| Compound | Symmetry | Case | Theory | Remark | Result | experimental value |
|---|---|---|---|---|---|---|
| LiFeMn2O6 | R3 | - | HSE06 | - | magnetic moment per atom 0.10 μB/atom | - |
| ordered Ge0.6Si0.4 | R3m, no. 160 | +3% (100) biaxial strain, out-of-plane dimension fixed | GFN1-xTB (tight binding) | - | strain energy Es 21.15 meV/atom; mean biaxial stress (tension positive) 4.364 GPa | - |
| NiCoFe2 | P4/mmm, no. 123 | +1% (001) biaxial strain | PBEsol | - | (001) out-of-plane strain -1.390 % | - |
| lonsdaleite (C) | P63/mmc | - | GFN1-xTB (tight binding) | - | Hill shear modulus 513.4 GPa; polycrystalline Young's modulus (Hill) 1164 GPa; elastic stiffness coefficient c11 1258 GPa; elastic stiffness coefficient c12 215.1 GPa; elastic stiffness coefficient c13 94.82 GPa; elastic stiffness coefficient c33 1437 GPa | C (diamond, Fd-3m): shear modulus = 536 GPa (treated as isotropic solid), Young's modulus = 1140 GPa |
| K2NaGaAs2 | Ibam | - | HSE06@PBE | - | theoretical band-gap energy 1.41 eV | - |
| Sn3PO4F3 | R3 | +1.6% uniaxial strain along [1-100] | LAK | - | conduction-band effective mass 0.80 m₀ | - |
| orthorhombic CaBr2 | - | - | PBEsol | without LO-TO splitting | maximum zone-center phonon frequency (no LO-TO splitting) 211 cm⁻¹ | - |
| V2RhCoGe2 | Pmn21 | - | PBEsol | - | DOS within ~0.4 eV of EF 0.936 states/eV per atom | - |
| SnHfZn2O6 | P2_1/c, no. 14 | - | HSE06@PBE | - | theoretical band-gap energy 4.20 eV | - |
| Ag3Au5 | I4/mmm | -1% biaxial strain in the (110) plane | PBEsol | doubtful: the k-mesh, or the interpolation on it, may be too coarse | DOS within ~0.2 eV of EF 0.283 states/eV per atom | - |
| GeSi2O6 | C2, no. 5 | -3% (001) biaxial strain | CHGNet 0.3.0 (machine-learned potential) | - | strain energy Es 4.849 meV/atom; mean biaxial stress (tension positive) -1.849 GPa | - |
| BaSrTi2O6 | P4mm | +1.2% uniaxial strain along [100] | rigid-ion Morse (force field) | - | lowest zone-center optical phonon frequency (negative if imaginary) 115.8 cm⁻¹ | - |
| CaAl2ZrO6 | R32 | at 1.5 GPa | HSE06@PBE | - | theoretical smallest direct gap 5.708 eV | - |
| GaCuS2 | Ama2, no. 40 | - | SevenNet-0+D3(BJ) (machine-learned potential) | - | ΔEf -0.61 eV per atom | - |
| AuNi2Ir | Pmmm, no. 47 | - | PBE | - | longest Ir–X distance (X = first-shell neighbor) 2.791 Å | - |
| InAlCO | P63mc | - | PBEsol | doubtful: the gap is so narrow that the bands may be inverted | harmonic mean of the directional hole effective masses 0.484 m₀ | - |
| ordered Cd0.5Mg0.5Se | P-6m2, no. 187 | - | LDA | doubtful | DOS within ~0.2 eV of EF 0.092 states/eV per atom | - |
| FeNaO2 | R-3m, no. 166 | AFM stacking of FM (10-11) layers | WC | doubtful: it includes the strain energy of another functional's geometry | energy relative to the ferromagnetically initialized state 32.15 meV per Fe atom | - |
| AlB6N7 | Fmm2, no. 42 | under an applied pressure of 4 GPa | PBE+D3(BJ) | - | theoretical smallest direct gap 3.393 eV | - |
| ordered ScSbS1.5Te1.5 | Cm, no. 8 | - | PBE+D3(BJ) | - | ρ_calc 5.061 g/cc; average nearest-neighbor distance 2.657 Å; unit-cell parameter a 19.59 Å; unit-cell parameter b 3.924 Å; cell length c 7.022 Å; conventional-cell β 99.02 degrees | - |
| Al3Ga2YN6 | P3m1, no. 156 | - | r2SCAN | without LO-TO splitting | maximum zone-center phonon frequency (no LO-TO splitting) 843 cm⁻¹ | - |
| TiSi2O6 | C2 | -1% uniaxial strain along [010] | r2SCAN | - | V/N 14.2 Å^3/atom | - |
| HfTiCN | R-3m, no. 166 | - | r2SCAN | - | V/N 11.0 Å^3/atom | - |
| CaB6 | Pm-3m | +2.4% biaxial strain in the (110) plane | PET-OMat-S+D3(BJ) (machine-learned potential) | - | V/N 10.2 Å^3/atom | unstrained CaB6 (Pm-3m): volume = 10.17 Å³/atom (diffraction) |
| ZrPtS4 | - | sheet, -2% uniaxial strain in its plane, at right angles to a shortest lattice vector | HSE06@PBE | - | theoretical band-gap energy 1.36 eV | - |
| wurtzite GaP | - | - | PBEsol | - | V/N 20.1 Å^3/atom | GaP (F-43m): volume = 20.24 Å³/atom (diffraction) |
| Co3Mn | P-6m2, no. 187 | - | PBEsol | doubtful | V/N 10.1 Å^3/atom | - |
| ordered Sn0.5Ge0.5Te | Cm, no. 8 | - | PBE | - | ΔEf -0.18 eV per atom | - |
| ordered Sc0.25Ga0.5Al0.25N | Pm, no. 6 | uniaxially strained by -1% along [010] | PBE | doubtful | harmonic mean of the directional hole effective masses 0.591 m₀ | - |
| α-GaN | - | +2.4% (11-20) biaxial strain | r2SCAN | - | lowest zone-center optical phonon frequency (negative if imaginary) 141.3 cm⁻¹; average high-frequency dielectric constant 5.623; direction-averaged n(0) 2.371 | unstrained GaN (P63mc): electronic permittivity = 5.5; unstrained GaN (wurtzite, P63mc): refractive index = 2.4 (at 555 nm, 300 K) |
| V2SSe3 | P3m1 | +1% biaxial strain in the (0001) plane | r²SCAN+rVV10 | - | DOS within ~0.2 eV of EF 0.154 states/eV per atom; spin polarisation in the vicinity of the Fermi level -27.45 %; largest single-site spin moment (m_max) 1.082 μB | - |
| NbVSe4 | - | sheet | PBE | doubtful | conduction band minimum below the vacuum level 5.48 eV | - |